DFT results

KCu5S3 (No. 63) by hybrid DFT (HSE06) -> computed E_g (direct) 1.72 eV
Mg3Al2Si3O12 (Ia-3d), interstitial Na by r2SCAN, against HSE06's band edges -> donor depth below E_c 0.68 eV, acceptor level above the VBM 6.37 eV, ionisation energy of the defect's deepest level with respect to the closer band edge 0.68 eV
ordered Mg0.7Zn0.3O (No. 59), carriers: electrons by hybrid DFT (HSE06) -> smallest principal electron effective mass (HSE06) 0.34 m_0, largest principal electron effective mass (HSE06) 26.66 m_0, assured electron density-of-states effective mass (HSE06) 0.56 m_0, HSE06 Fermi surface complexity factor for electrons 1.1, assured Fermi surface complexity factor for electrons from HSE06 1.1, HSE06 minimum direct CB1–CB2 splitting near the CBM 0.47 eV
Ba6Mg19Al4 (No. 139) by DFT (r2SCAN) -> B_0 30 GPa
LiNi2TiSi2O8 (No. 7) by r2SCAN+U -> calculated density 4.15 g cm⁻³
FeAuO3 (No. 62) by r2SCAN+U -> calculated density 8.58 g cm⁻³, decomposition energy ΔE_d (compound minus competing phases) 96 meV atom⁻¹
Ca3C12BrF (No. 156) by r2SCAN+rVV10 -> calculated density 2.79 g cm⁻³, decomposition energy ΔE_d (compound minus competing phases) 72 meV atom⁻¹, E_coh 6.58 eV/atom, electronic density of states at the Fermi level N(E_F) 0.17 per eV per atom
Y4Rh3Pt9 (R-3) by DFT (r2SCAN) -> calculated density 13.96 g cm⁻³, decomposition energy ΔE_d (compound minus competing phases) 31 meV atom⁻¹, E_coh 6.17 eV/atom, electronic density of states at the Fermi level N(E_F) 0.74 per eV per atom
ordered In0.875Al0.125P (No. 216) by r2SCAN+rVV10 -> computed bandgap 1.35 eV
GaAlSi2C2N2 (Pm) by G0W0 with spin-orbit coupling -> computed bandgap 4.17 eV
ordered Cs0.5Li1.5Ni5TeO9 (No. 12) by r2SCAN+U -> Wulff-shape surface energy Σγ_hkl A_hkl/ΣA_hkl 0.63 J/m^2, Wulff area fraction of the main facet family 61 %, flatness of the equilibrium crystal habit 2.87
La9In3C2 (No. 164) by r2SCAN+rVV10 (remark: the magnetic order is undecided) -> net magnetic moment μ 0.09 μB/atom
(100) AgBi2TaTe2O10 surface (No. 2), slab: large by the study of adsorption in HSE06+D4 (starting from r2SCAN's structures) -> adsorption energy E_ads of CO calculated using HSE06 with the D4 dispersion correction -0.79 eV
Na26ScNb7O32 (No. 1) by DFT (r2SCAN) -> volume per atom 12.2 Å3/atom
Sr3PtHfSnO9 (P21/c) by DFT (r2SCAN) -> B_0 172 GPa
LaCoO3 (No. 2) by r2SCAN+U -> volume per atom 11.5 Å3/atom; vs experiment: LaCoO3 (Pm-3m): volume = 11.15 Å³/atom (diffraction)
hexagonal Dy(OH)3 by r2SCAN+rVV10 -> ΔH_f -2.17 eV/atom
(10-10) SbTe3 surface (No. 164) by r2SCAN+rVV10 -> E_vac − E_F 4.72 eV
Sr2C3 (No. 220) by DFT (r2SCAN) -> Wulff-shape surface energy Σγ_hkl A_hkl/ΣA_hkl 0.63 J/m^2, flatness of the equilibrium crystal habit 1, elongation of the equilibrium crystal habit 1, Wulff shape sphericity Ψ 0.98, 5 nm particle formation energy -0.007 eV/atom
chalcopyrite In0.5Al0.5As (No. 122) by hybrid DFT (HSE06) -> hole Fermi surface complexity factor (HSE06) 1.4, hole mass m_h along the lowest-mass direction with the HSE06 hybrid functional 0.50 m_0, m_h* in the heaviest direction (HSE06) 0.51 m_0, minimum same-k energy spacing between the topmost valence band and the next near the valence band maximum in HSE06 0.02 eV, assured HSE06 complexity factor for holes 1.4, assured hole DOS mass m_dh calculated with the HSE06 hybrid functional 0.65 m_0
TaCo3 (No. 194) by DFT (r2SCAN) -> volume per atom 11.9 Å3/atom; vs experiment: TaCo3 (Pm-3m): volume = 12.36 Å³/atom (diffraction)
K2TlIn9Ga6O24 (No. 12) by DFT (r2SCAN) -> decomposition energy ΔE_d (compound minus competing phases) 45 meV atom⁻¹
(410) CsScRu(CN)6 surface (No. 216) by DFT (r2SCAN) -> surface energy γ 0.68 J/m^2
Rb3TaO4 (P213) by DFT (r2SCAN) -> volume per atom 21.9 Å3/atom